Calculated properties

Task: estimate the LDA result for a (10-10) film of CoRe$_3$ (approx. thickness 9 Å, Mo instead of the outermost Re).
Answer: density of states within about 0.2 eV of the Fermi energy 1.182 states/eV per atom

Q: What does SevenNet-0 (machine-learned potential) give for a (001) slab of Fe$_2$Ru [#69] (film 6.2 angstroms in thickness)?
A: The surface energy is 2.2 J m-2.

Q: What does GGA-PBEsol give for defect chalcopyrite cadmium thiogallate?
A: The a-axis length is 5.519 Å and the c lattice constant is 10.19 Å.
As measured, it has a = 5.577, c = 10.08 Å (thiogallate).

Task: estimate the Stillinger-Weber (force field) result for Cd2Hg3ZnSe3Te3 [Cm].
Answer: V/N 30 Å³ per atom

Task: estimate the GGA-PBE result for the (11-20) surface of CoNiSi4 [R-3m] (3.8 Å film).
Answer: WF 4.6 eV

Q: What does GGA-PBEsol give for aluminum tantalate [#65]?
A: The conduction-band effective mass is 0.82 m_0.

Q: What does optB86b-vdW give for the (110) surface of thortveitite-type In2Ge2O7 [C2/m] (16.0 Å film) (remark: doubtful: it includes the strain energy of another functional's geometry)?
A: The surface energy is 1.1 J m-2.

Q: What does PET-OMat-S (machine-learned potential) give for a (111) slab of bcc iron [#229] (film 11.3 angstroms in thickness)?
A: The surface energy is 2.8 J m-2.
Measurements on Fe (Im-3m) find a mean surface energy of 2 J/m² (rounded value).

Task: estimate the PW91 result for the neutral V$_{P}$ defect (site 4 of 5) in Al$_2$Ga$_4$P$_5$Sb [#1] (24-site supercell, all Δμ = 0 relative to the elemental phases) (remark: doubtful: it includes the strain energy of another functional's geometry).
Answer: defect formation enthalpy ΔH$_f$ 2.6 eV

Task: estimate the r²SCAN+D3(BJ) result for a sheet of Mo$_2$S$_5$Se$_3$W$_2$ [#8] (1 layer thick).
Answer: avg. NN distance r$_{NN}$ 2.431 Å, thickness between the outermost atoms 3.455 Å, a-axis length 3.222 Å and b-axis length 11.14 Å

Q: What does PBEsol+D3(BJ) give for MgO$_2$Zn [#166] (+2.4% biaxial strain in the (0001) plane ({111} of the parent cubic lattice))?
A: The calculated maximum bandgap in the neighbourhood of the Fermi energy is 2.405 eV and the calculated HOMO-LUMO energy gap ΔE$_{HL}$ is 2.405 eV.
In the lab, MgO2Zn (alloy, P63mc) shows a band gap of 4.5 eV (film).

Q: What does GGA-PBE give for the Si$_{Al}$ defect (next to 8 Al and 4 Mg) in Al$_3$Mg [#65] (1 in every 24 substituted) (remark: doubtful: it includes the strain energy of another functional's geometry)?
A: The substitutional energy is 0.4 eV.

Task: estimate the LDA result for a (11$\bar{2}$0) slab of NiPd [#166] (film 7.9 angstroms in thickness).
Answer: WF 5.1 eV

Q: What does optB88-vdW give for CN$_2$Nb$_2$V [#139]?
A: The density of states within about 0.4 eV of the Fermi energy is 0.542 states/eV per atom.

Q: What does r²SCAN+D3(BJ) give for a sheet of Bi2Te3 [R-3m] (3 layers)?
A: The calculated E$_{gap}$ is 0.6 eV.
As measured, Bi2Te3 (rhombohedral tetradymite, R-3m) has a band gap of 0.14 eV (film, 10 layers, 300 K, ARPES).

Task: estimate the GGA-PBE result for the neutral V$_{Fe}$ defect in grattarolaite (Fe$_3$O$_7$P) [#160] (33-site supercell) (remark: not the ground state).
Answer: total spin magnetic moment of the cell 37.01 μ_B and maximum atom-resolved spin moment 3.942 μ_B